Zn3Cd5Se4Te4 (R3m) was studied in MACE-MPA-0 (machine-learned potential), where its elastic modulus C44 equals 12.52 GPa, its Poisson's ratio (Voigt–Reuss–Hill average) equals 0.339, its polycrystalline longitudinal sound velocity equals 3.371 km s⁻¹, its transverse wave speed c_T in a polycrystalline solid equals 1.663 km s⁻¹ and its elastic-constant Debye temperature T_D equals 177.1 K.

Within DFT-PBEsol, NiNbMo (Ima2) is found to have an electronic density of states near the Fermi level (within about 0.2 eV) of 0.951 states/eV per atom, a VRH shear modulus G of 102.5 GPa, a Young's modulus (Voigt–Reuss–Hill average) of 269.2 GPa, a Drude plasma energy ħω_p averaged over directions of 3.512 eV, a ρ × λ (directional average) of 11.86 10⁻¹⁶ Ω m² and a Poisson's ratio (Voigt–Reuss–Hill average) of 0.313.

K2NaInI4 (P2/m) was studied in DFT-PBEsol, where its conduction-band effective mass equals 0.48 m_0.

Within vdW-DF-C09, Ti2RhAl3 (P3m1) is found to have a mean atomic volume of 15.9 Å^3/atom.

Within PET-OMat-S (machine-learned potential), BiZnHf (I4/mmm) (with the lattice vectors of TiZnBi) (remark: without LO-TO splitting) is found to have an ω_max(Γ) of 181 cm⁻¹.

Within mBEEF, zinc-blende SiGe (F-43m) is found to have a computed lowest direct band-gap energy E_dir of 2.377 eV.

Within LDA+U, VH4O2Cl2 (C2/m) (remark: not the ground state) is found to have a net magnetization of 0.33 μB/atom.

Within PET-OMAD-S (machine-learned potential), Pb8SSe6Te (Cmmm) is found to have a formation enthalpy of -0.51 eV atom⁻¹.

AlCoPtTa (P4mm) was studied in PET-OMat-S (machine-learned potential), where its formation enthalpy equals -0.63 eV atom⁻¹.

Zr4SeS (C2/m) was studied in DFT-PBEsol, where its formation enthalpy equals -1.04 eV atom⁻¹.

Within HSEsol+SOC, AuAg2 (I4/mmm) ((001) biaxial strain, ε = +3%) is found to have a computed VBM–CBM gap of 0.00 eV.

SrNi3ZnAl (P2/m) was studied in MACE-MPA-0 (machine-learned potential) (remark: without LO-TO splitting), where its ω_max(Γ) equals 280 cm⁻¹.

Within PET-MAD-S 1.6 (machine-learned potential), 2H-SiC ((11-20) biaxial strain, ε_∥ = +2.4%, ε_⊥ = 0) is found to have an energy relative to the unstrained structure of 19.28 meV/atom and an average in-plane stress (σ_xx + σ_yy)/2 (tensile > 0) of 11.92 GPa.

Within DFT-PBEsol, Si3CO8 (P1) is found to have a mean atomic volume of 14.1 Å^3/atom.

Within DFT-r2SCAN, SnZnCu2S4 (I-42m) is found to have a formation enthalpy of -0.59 eV atom⁻¹. In the lab, SnZnCu2S4 (I-4) shows a formation enthalpy of -468 kJ/mol, or -0.606 eV per atom (at 298 K, by reaction calorimetry from simple sulphides).

ScHfCu4 (P4/mmm) was studied in PET-MAD-S 1.6 (machine-learned potential), where its elastic modulus C44 equals 46.29 GPa and its Poisson's ratio (Voigt–Reuss–Hill average) equals 0.346.

ZrVAg (P4/nmm) (at 7.5 GPa) was studied in DFT-PBEsol, where its electronic density of states near the Fermi level (within about 0.2 eV) equals 0.753 states/eV per atom.

Within DFT-HSE06, AgCuAl2Te4 (I-4) (+2% biaxial strain in the (100) plane) is found to have a computed lowest direct band-gap energy E_dir of 1.933 eV.

Within DFT-HSE06, Ga3In2P5 (R3m) is found to have a computed VBM–CBM gap of 1.64 eV. When Ga0.6In0.4P (alloy, F-43m) is measured, the optical gap is 1.85 eV (continuous film 3-3.5 nm thick on GaP(111), made by In ion implantation and annealing, optical absorption edge extrapolation).

Within r2SCAN+SOC, Cd2SnSiBi4 (I-42m) is found to have a formation enthalpy of 0.17 eV atom⁻¹.

AlAuLa (P-62m) (with the lattice vectors of LaNiAl) was studied in DFT-r2SCAN, where its ρ_ph(300 K) in the ab plane equals 48.18 μΩ·cm, its c-axis electron-phonon resistivity at 300 K equals 19.93 μΩ·cm, its electron-phonon coupling strength λ equals 0.165 and its electron mean free path λ (300 K) equals 14.61 nm.

Al2Co3V (P4/mmm) (uniaxially strained by +1.2% along [001]) was studied in PET-OMat-S (machine-learned potential), where its energy relative to the unstrained structure equals 0.690 meV/atom and its uniaxial stress (+ tensile, − compressive) equals 1.422 GPa.

Within rev-vdW-DF2, ScSiTe3 (P-31m) is found to have a formation enthalpy of -0.67 eV atom⁻¹.

Within DFT-HSE06, Ni2CoFe (P4/mmm) ((001) biaxial strain, ε = -1%) is found to have a net magnetization of 1.60 μB/atom.